[TPSS] delafossite AgTaN2: mean electron effective mass = 0.34 m_e
[AM05] HfTi3O8 (Immm), +0.75% biaxial strain in the (001) plane: hole mass (harmonic mean over directions) = 2.270 m_e, energy relative to the unstrained cell = 2.213 meV/atom, mean in-plane stress, positive in tension = 4.383 GPa
[DFT (PBEsol)] Ca3AsPO8 (R3m), keeping the Ca3SbPO8 lattice: mean distance to the nearest neighbour = 1.790 Å, mean distance from the As site to its 4 nearest neighbours = 1.714 Å
[DFT (PBEsol)] Al2Ga2P3As (Pm), -0.8% uniaxial strain along [100]: longest distance from Ga to its first shell of neighbours = 2.435 Å, mean transverse strain = 0.157 %
[GW (G₀W₀@PBE)] rubidium chloride (Fm-3m), keeping the RbBr lattice: computed smallest direct gap = 7.523 eV; vs lab value: unstrained RbCl (Fm-3m): band gap = 8.3 eV
[r2SCAN meta-GGA] CdH2O2, 2D form: lowest optical phonon at the zone centre (negative if imaginary) = 226.7 cm⁻¹
[DFT (PBEsol)] cesium nickel chloride (P6_3/mmc), +1.2% strain applied along the [0001] axis: largest spin moment on one atom = 1.446 μB, energy relative to the unstrained cell = 0.562 meV/atom, uniaxial stress, positive in tension = 0.635 GPa; vs lab value: unstrained CsNiCl3 (P63/mmc): ordered moment = 1.1 μB (for Ni, neutron diffraction)
[revPBE] MoSeTe, sheet, +1.5% uniaxial strain in its plane, at right angles to a shortest lattice vector, other dimensions held (remark: doubtful): hole mass (harmonic mean over directions) = 0.781 m_e